Compound	Space group	Case	Method	Remark	Theoretical bandgap energy [eV]	expt.
ordered SrTa₀.₅Nb₀.₅NO₂	P4cc, #103	-	DFT-PBEsol	-	1.13	-
Pt₃ReSc₂Si₄	P4̄m2, #115	-	HSE12	-	0.00	-
C15 ScAl2	Fd-3m	-	PBEsol+SOC	-	0.00	band gap 0 eV (C15 (Cu2Mg type), a metal, no gap)
C10H8Br2F2N2Pd	P-1	-	DFT (LDA)	-	2.28	-
C16H12N8Se2	P-1	-	SCAN0	-	3.73	-
Hg₂PbSeTe₂	I4/mmm, #139	-	DFT-HSE06	-	0.00	-
ordered CdS₀.₇₅Se₀.₂₅	Pm, #6	-	DFT-HSE06	-	1.92	-
Co₂Pd₂Pt₃	C2/m, #12	AFM stacking of FM (010) layers	vdW-DF-C09	-	0.00	-
Mg₂Nb₂O₈Sr	R3m, #160	-	DFT-PBEsol	-	3.56	-
C₄H₈N₃O₄P	P1, #1	-	B3PW91	-	5.00	-
Al₃Hf₃Pd₂	P6̄2m, #189	-	HSE03	-	0.00	-
ordered AgCNTe₀.₇₅S₀.₂₅	Pm, #6	+3% (001) biaxial strain	DFT-r2SCAN	-	1.94	-
CoNi₅PdPt	P4/mmm, #123	-	PBEsol+DMFT	-	0.00	-
As₃B₂In₂P	Cm, #8	-	SCAN+rVV10	doubtful: the gap is so narrow that the bands may be crossed or inverted	0.03	-
N₂NiOSr₃	P4/mmm, #123	constrained to the Ba₃NiN₂O lattice	DFT-HSE06	-	2.16	-
HfMn₂O₈Te	Cmmm, #65	ferromagnetic order	ωB97X	-	1.84	-
F₂Xe	I4/mmm, #139	under uniaxial strain of +1.5% in the [001] direction, other dimensions fixed	r2SCAN+D3(BJ)	-	3.22	-
C2H4N2Te2	P21/c	on the lattice of C2H4N2Se2	rVV10	-	0.59	-
AgB₂CuSe₄	I4̄, #82	biaxially strained by +1.5% in the (001) plane, cell otherwise fixed	BEEF-vdW	-	1.31	-
BiO₃Sr	C2/m, #12	-	DFT-HSE06	-	1.01	-
CuMg₃RhY₃Zn	P6̄, #174	-	GAM	-	0.00	-
ZrSnS2Se2	P3m1	+2.4% biaxial strain in the (0001) plane, other dimensions held	HSE06@PBE	-	1.46	-
A15 PdV₃	Pm3̄n, #223	[110]–[001] shear strain: +2.4%	vdW-DF2	-	0.00	unstrained PdV3 (A15, Pm-3n): band gap 0 eV (a metal, no gap)
Au₂IrLa₄Rh₃	Cm, #8	+1.5% [100] uniaxial strain	DFT-HSE06	-	0.00	-
Ta2Nb7	C2/m	-	r2SCAN+rVV10	-	0.00	-
Mg₂Pb₃S₂Se₃	Imm2, #44	+0.75% [100] uniaxial strain	OFR2	-	0.92	-
Hg5ZnSe5Te	Pmm2	on the lattice of Cd5ZnSe5Te	DFT-r2SCAN	-	0.00	-
Cs2K2HfSe4	C222	-	DFT (LDA)	-	2.36	-
Ca2BiNbO6	C2/m	-2% uniaxial strain along [010]	DFT-HSE06	-	2.97	-
AsIn₃Sb₂	Cm, #8	-0.8% [010] uniaxial strain	SG4	-	0.00	-
Cu₂FeNiZr₈	P422, #89	[001]–[110] shear strain: +3.6%	DFT-PBEsol	-	0.00	-
PtSn4	Ccce	+1% uniaxial strain along [100]	DFT-HSE06	-	0.00	unstrained PtSn4 (orthorhombic PtSn4 type, Ccce): band gap 0 eV (metallic, no gap)